Calculated properties

| compound | space group | system | method | remark | result | observed |
|---|---|---|---|---|---|---|
| orthorhombic Pb₂HfTiO₆ | Imm2, orthorhombic | - | HSE06 hybrid DFT | - | theoretical electronic band gap 2.90 eV | - |
| MgZn3Se3Te | Amm2 | - | DFT-LDA | - | ΔHf -0.72 eV/atom | - |
| trigonal WMo₃SSe₇ | P3m1, trigonal | - | rVV10 | - | ΔHf -0.60 eV/atom | - |
| Sr2Ag2Al | Immm | - | MACE-MPA-0 (machine-learned potential) | - | lowest optical-branch frequency at the BZ center (negative for an imaginary mode) 71.92 cm^-1 | - |
| MgGa2Te4 | R-3m | - | HSE06+D3(BJ) | without LO-TO splitting | highest phonon wavenumber at q = 0 (without LO–TO splitting) 278 cm^-1 | - |
| Cd3Hg2S3Se2 | R3m | - | GGA-PBEsol | - | ΔHf -0.43 eV/atom | - |
| cubic BaF₂ | Fm-3m, cubic | - | r2SCAN meta-GGA | - | highest zone-center phonon frequency of the computed cell 317.9 cm^-1 | - |
| orthorhombic BeCdSSe | Pmm2, orthorhombic | - | r2SCAN meta-GGA | - | ΔHf -0.83 eV/atom | - |
| monoclinic CoNiCu₈ | P2/m, monoclinic | - | GGA-PBEsol | - | density of states N(E) averaged over approximately EF ± 0.2 eV 0.591 states/eV per atom; spin polarization near EF -42.10 %; shear modulus (VRH average) 68.50 GPa; E_Hill 182.4 GPa; maximum local spin moment 1.521 μ_B; Poisson's ratio (Voigt–Reuss–Hill average) 0.331 | - |
| tetragonal InGa₂AlP₄ | P-42m, tetragonal | - | PET-MAD-S 1.6 (machine-learned potential) | - | volume per atom 21.6 Å³/atom | - |
| hexagonal SrLi₂ | P6/mmm, hexagonal | - | r2SCAN meta-GGA | - | lowest optical-branch frequency at the BZ center (negative for an imaginary mode) 127.5 cm^-1 | - |
| Mg2TiO4 | Imma | - | GGA-PBEsol | - | lowest optical-branch frequency at the BZ center (negative for an imaginary mode) 166.5 cm^-1 | - |
| orthorhombic HfZr₂Co₆Sn₃ | Immm, orthorhombic | - | rVV10 | doubtful: it includes the strain energy of another functional's geometry | ΔHf -0.36 eV/atom | - |
| tetragonal Ca₃Mg₂Al | P4/mmm, tetragonal | - | GGA-PBEsol | - | density of states N(E) averaged over approximately EF ± 0.4 eV 0.696 states/eV per atom | - |
| Pb2SeTe | R-3m | +3% biaxial strain in the (0001) plane | optB88-vdW | - | volume per atom 34.8 Å³/atom | - |
| Sr4PbSe5 | I4/m | - | HSE12s | - | theoretical electronic band gap 2.71 eV | - |
| tetragonal Rb₂KTeH | P4/mmm, tetragonal | +3% uniaxial strain along [100] | SG4 | - | lowest optical-branch frequency at the BZ center (negative for an imaginary mode) 31.44 cm^-1; ε∞ (isotropic average) 4.030; polarization-averaged long-wavelength refractive index 2.008 | - |
| tetragonal Hf₂TiAl | P4/mmm, tetragonal | - | GGA-PBEsol | - | density of states N(E) averaged over approximately EF ± 0.2 eV 0.841 states/eV per atom; average band velocity magnitude at EF 2.360 10⁵ m/s; shear modulus (VRH average) 68.86 GPa; E_Hill 172.6 GPa; elastic tensor component C11 179.5 GPa; elastic tensor component C12 82.10 GPa | - |
| tetragonal ZrHfZn | I4mm, tetragonal | - | PET-MAD-S 1.6 (machine-learned potential) | - | K0 98 GPa | - |
| α-AgGaO2 | R-3m | - | vdW-DF2 | - | volume per atom 13.5 Å³/atom | AgGaO2 (Pna21): volume = 13.59 Å³/atom (293 K, diffraction) |
| hexagonal CaTe | P6₃/mmc, hexagonal | - | r2SCAN meta-GGA | without LO-TO splitting | highest phonon wavenumber at q = 0 (without LO–TO splitting) 251 cm^-1 | - |
| In5Al2Sb7 | I-4m2 | - | PET-OMat-S (machine-learned potential) | - | volume per atom 34.6 Å³/atom | - |
| rhombohedral Ca₄N₂HCl | R-3m, rhombohedral | - | r²SCAN+D3(BJ)-ATM | - | lowest optical-branch frequency at the BZ center (negative for an imaginary mode) 71.33 cm^-1; ε∞ (isotropic average) 4.556; polarization-averaged long-wavelength refractive index 2.134; birefringence n∥ − n⊥ relative to the optic axis -0.058 | - |
| orthorhombic BaMg₂Au | Cmcm, orthorhombic | - | GGA-PBEsol | - | shear modulus (VRH average) 19.90 GPa; E_Hill 50.07 GPa; Poisson's ratio (Voigt–Reuss–Hill average) 0.258; vL (polycrystal) 3.228 km/s; vt (polycrystal) 1.842 km/s; Debye temperature from elastic constants 202.9 K | - |